With GGA-PBEsol, we obtain for the (11-20) surface of TiCuAl3 [P3m1] (4.2 Å film) a density of states within about 0.2 eV of the Fermi energy of 0.775 states/eV per atom.
With WC, we obtain for the Sr-122(101) surface [#139] (11.3 Å film) (remark: doubtful) a density of states within about 0.2 eV of the Fermi energy of 1.137 states/eV per atom.
Calculations on barium monosilicide [#63] with r²SCAN+D3(BJ) yield a density of states within about 0.2 eV of the Fermi energy of 0.239 states/eV per atom.
With r²SCAN+rVV10, we obtain for the Hf2Ta3C5(110) surface [#139] (9.1 Å film) a density of states within about 0.2 eV of the Fermi energy of 0.225 states/eV per atom.
Calculations on B2CTe [#160] with rev-vdW-DF2 yield a density of states within about 0.2 eV of the Fermi energy of 0.209 states/eV per atom and a mean Fermi velocity ⟨vF⟩ of 8.258 10⁵ m/s.
With WC, we obtain for PdNiSi2 [#4] a density of states within about 0.2 eV of the Fermi energy of 0.317 states/eV per atom.
Calculations on lithium iron(III) oxide [#141] with GGA-PBEsol yield a density of states within about 0.2 eV of the Fermi energy of 0.571 states/eV per atom and a max. atomic spin moment ms of 2.749 μ_B. In the lab, LiFeO2 (I41/amd) shows an ordered moment of 4.5 μB (tetragonal, for Fe, 77 K).
Calculations on rock-salt titanium nitride [#225] with RPBE yield a density of states within about 0.2 eV of the Fermi energy of 0.423 states/eV per atom and a mean Fermi velocity ⟨vF⟩ of 7.066 10⁵ m/s.
With r2SCAN meta-GGA, we obtain for NiFe [R-3m] a density of states within about 0.2 eV of the Fermi energy of 0.754 states/eV per atom, a mean Fermi velocity ⟨vF⟩ of 3.900 10⁵ m/s, an electron spin polarization in an energy window around EF of -64.49 % and a max. atomic spin moment ms of 2.766 μ_B. When NiFe (alloy, Fm-3m) is measured, the ordered moment is 2.6 μB (for Fe, neutron diffuse scattering).
With WC, we obtain for the (10-11) surface of Mo2N [R-3m] (9.8 Å film) a density of states within about 0.2 eV of the Fermi energy of 0.655 states/eV per atom.
With PBE+D3, we obtain for GaAl [#166] a density of states within about 0.2 eV of the Fermi energy of 0.407 states/eV per atom and a mean Fermi velocity ⟨vF⟩ of 14.15 10⁵ m/s.
With GGA-PBE, we obtain for LiRuGa2 [#225] a density of states within about 0.2 eV of the Fermi energy of 0.435 states/eV per atom and a mean Fermi velocity ⟨vF⟩ of 6.914 10⁵ m/s.
Calculations on TiOBr [Pmmn] with DFT-LDA yield a density of states within about 0.2 eV of the Fermi energy of 0.559 states/eV per atom.
With GGA-PBEsol, we obtain for the (010) surface of ScVGe2Si2 [Amm2] (7.3 Å film) a density of states within about 0.2 eV of the Fermi energy of 0.787 states/eV per atom.
With GGA-PBE, we obtain for the Zr4TiC5(100) surface [#12] (4.7 Å film) a density of states within about 0.2 eV of the Fermi energy of 0.971 states/eV per atom.
With revPBE, we obtain for the LuCoTeSe(11-20) surface [#156] (5.6 Å film) a density of states within about 0.2 eV of the Fermi energy of 0.923 states/eV per atom.
With DFT-LDA, we obtain for a (11-20) film of CoPdNi (about 8 Å thick, with Pt for the outermost Pd) a density of states within about 0.2 eV of the Fermi energy of 1.377 states/eV per atom, an electron spin polarization in an energy window around EF of -68.17 % and a max. atomic spin moment ms of 1.931 μ_B.
With PBE+U, we obtain for LiCoO2 [P4/mmm] a density of states within about 0.2 eV of the Fermi energy of 0.229 states/eV per atom, a mean Fermi velocity ⟨vF⟩ of 3.583 10⁵ m/s, an electron spin polarization in an energy window around EF of -24.29 % and a max. atomic spin moment ms of 2.972 μ_B.
Calculations on MgAl2 [#65] with r2SCAN meta-GGA yield a density of states within about 0.2 eV of the Fermi energy of 0.369 states/eV per atom.
With DFT-LDA, we obtain for the (001) surface of FeCo2 [I4/mmm] (15.9 Å film) a density of states within about 0.2 eV of the Fermi energy of 1.394 states/eV per atom, an electron spin polarization in an energy window around EF of -36.88 % and a max. atomic spin moment ms of 2.323 μ_B.
With GGA-PBEsol, we obtain for the fluorite-type cobalt disilicide(110) surface [#225] (11.3 Å film) a density of states within about 0.2 eV of the Fermi energy of 0.462 states/eV per atom.
With r2SCAN meta-GGA, we obtain for a sheet of 1T-PtSe2 [P-3m1] (4 layers) (remark: doubtful) a density of states within about 0.2 eV of the Fermi energy of 0.140 states/eV per atom.
With GGA-PBE, we obtain for CoAuZn2 [#123] a density of states within about 0.2 eV of the Fermi energy of 0.462 states/eV per atom, a mean Fermi velocity ⟨vF⟩ of 4.525 10⁵ m/s, an electron spin polarization in an energy window around EF of 19.98 % and a max. atomic spin moment ms of 0.260 μ_B.
Calculations on the C40 niobium disilicide(0001) surface (8.8 Å film) with revPBE yield a density of states within about 0.2 eV of the Fermi energy of 0.763 states/eV per atom.
Calculations on a (001)-oriented slab of TiRuSi (about 7 Å thick (on the ordered crystal's own axes), with C for the outermost Si) with GGA-PBE yield a density of states within about 0.2 eV of the Fermi energy of 0.704 states/eV per atom.
Calculations on a (110)-oriented slab of PdAu (about 10 Å thick ({100} on the underlying cubic axes), with Ag for the outermost Au) with GGA-PBE (remark: doubtful) yield a density of states within about 0.2 eV of the Fermi energy of 0.761 states/eV per atom.
With PW91, we obtain for rock-salt zirconium nitride a density of states within about 0.2 eV of the Fermi energy of 0.339 states/eV per atom and a mean Fermi velocity ⟨vF⟩ of 10.06 10⁵ m/s.
With GGA-PBEsol, we obtain for the In3AsSb2(10-10) surface [#164] (3.5 Å film) (remark: doubtful) a density of states within about 0.2 eV of the Fermi energy of 0.444 states/eV per atom.
Calculations on the ScBN2(001) surface [#12] (9.8 Å film) with GGA-PBE yield a density of states within about 0.2 eV of the Fermi energy of 0.136 states/eV per atom.
Calculations on the MoGeSi(110) surface [#107] (4.6 Å film) with vdW-DF-C09 yield a density of states within about 0.2 eV of the Fermi energy of 0.716 states/eV per atom.
With GGA-PBEsol, we obtain for the TiNbO4(100) surface [#119] (5.9 Å film) a density of states within about 0.2 eV of the Fermi energy of 0.397 states/eV per atom and a max. atomic spin moment ms of 0.001 μ_B.
With GGA-PBE, we obtain for RuIr [R-3m] a density of states within about 0.2 eV of the Fermi energy of 0.897 states/eV per atom and a mean Fermi velocity ⟨vF⟩ of 7.080 10⁵ m/s.